DFT results

We ran r2SCAN+rVV10 on NiC4N3 (Fmmm) (remark: without LO-TO splitting) and found that its top zone-centre optical mode is 2293 cm⁻¹. We ran r2SCAN+rVV10 on ScOBr (Pmmn) (remark: without LO-TO splitting) and found that its top zone-centre optical mode is 583 cm⁻¹. When CaMg4ZnP4 (P3m1) is calculated with r2SCAN+rVV10 (remark: without LO-TO splitting), the top zone-centre optical mode is 370 cm⁻¹. When La2(CN2)3 (C2/m) is calculated with DFT (r2SCAN) (remark: without LO-TO splitting), the top zone-centre optical mode is 2063 cm⁻¹. When La2(CN2)3 (C2/c) is measured, the highest zone-centre phonon is 2029 cm⁻¹ (powder, FT-IR in KBr pellet). We ran r2SCAN+rVV10 on Li3BN2 (C2/m) (remark: without LO-TO splitting) and found that its top zone-centre optical mode is 1727 cm⁻¹. When NaBeP (P4/nmm) is calculated with DFT (r2SCAN) (remark: without LO-TO splitting), the top zone-centre optical mode is 600 cm⁻¹. When CaGeF6 (Pna2_1) is calculated with DFT (r2SCAN) (remark: without LO-TO splitting), the top zone-centre optical mode is 660 cm⁻¹. We ran DFT (r2SCAN) on alpha-NaAlO2 (remark: without LO-TO splitting) and found that its top zone-centre optical mode is 682 cm⁻¹. We ran PBE+U on KCoIO6 (P312) (remark: without LO-TO splitting) and found that its top zone-centre optical mode is 673 cm⁻¹. We ran DFT (r2SCAN) on CsTl4F5 (P2_1/m) (remark: without LO-TO splitting) and found that its top zone-centre optical mode is 322 cm⁻¹. When BiI3-type AsI3 is calculated with r2SCAN+D4 (remark: without LO-TO splitting), the top zone-centre optical mode is 206 cm⁻¹. When it is measured, the highest zone-centre phonon is 216 cm⁻¹ (solid-state vibrational spectra). We ran DFT (r2SCAN) on BaLa2Th2O8 (R-3m) (remark: without LO-TO splitting) and found that its top zone-centre optical mode is 547 cm⁻¹. We ran DFT (r2SCAN) on PdGeF8 (C2) (remark: without LO-TO splitting) and found that its top zone-centre optical mode is 739 cm⁻¹. When RbBa2Nb3O10 (Amm2) is calculated with DFT (r2SCAN) (remark: without LO-TO splitting), the top zone-centre optical mode is 916 cm⁻¹. We ran r2SCAN+D4 on H2IBrO2 (P1) (remark: without LO-TO splitting) and found that its top zone-centre optical mode is 3617 cm⁻¹. We ran DFT (r2SCAN) on CsKPtP2 (Cmcm) (remark: without LO-TO splitting) and found that its top zone-centre optical mode is 508 cm⁻¹. We ran r2SCAN+rVV10 on kyawthuite (BiSbO4) (remark: without LO-TO splitting) and found that its top zone-centre optical mode is 776 cm⁻¹. In the lab, it shows a highest zone-centre phonon of 783 cm⁻¹ (powder, Raman). We ran DFT (r2SCAN) on BaTiO3 (P4_1) (remark: without LO-TO splitting) and found that its top zone-centre optical mode is 739 cm⁻¹. Experimentally, BaTiO3 (P4mm) has a highest zone-centre phonon of 515 cm⁻¹ (single crystal, Raman). We ran r2SCAN+rVV10 on CsSn2I5 (Cmmm) (remark: without LO-TO splitting) and found that its top zone-centre optical mode is 111 cm⁻¹. When KN3 (C2/m) is calculated with DFT (r2SCAN) (remark: without LO-TO splitting), the top zone-centre optical mode is 2147 cm⁻¹. Experiment gives KN3 (I4/mcm) a highest zone-centre phonon of 2002 cm⁻¹ (infrared). We ran DFT (r2SCAN) on BaPa2O6 (P-3m1) (remark: without LO-TO splitting) and found that its top zone-centre optical mode is 712 cm⁻¹. We ran DFT (r2SCAN) on AgAl5S8 (F-43m) (remark: without LO-TO splitting) and found that its top zone-centre optical mode is 473 cm⁻¹. We ran DFT (r2SCAN) on CsLi3(N3)4 (C2) (remark: without LO-TO splitting) and found that its top zone-centre optical mode is 2251 cm⁻¹. We ran r2SCAN+rVV10 on K2Sc2GeSe5 (R3m) (remark: without LO-TO splitting) and found that its top zone-centre optical mode is 298 cm⁻¹.